Benchmark for C3H19NNa2O12P2 (P-1)

### Volume
| source | value | notes |
|---|---|---|
| r2SCAN+rVV10 | 8.17 Å³/atom | calculated |
| experiment | 8.58 Å³/atom | 293 K, diffraction |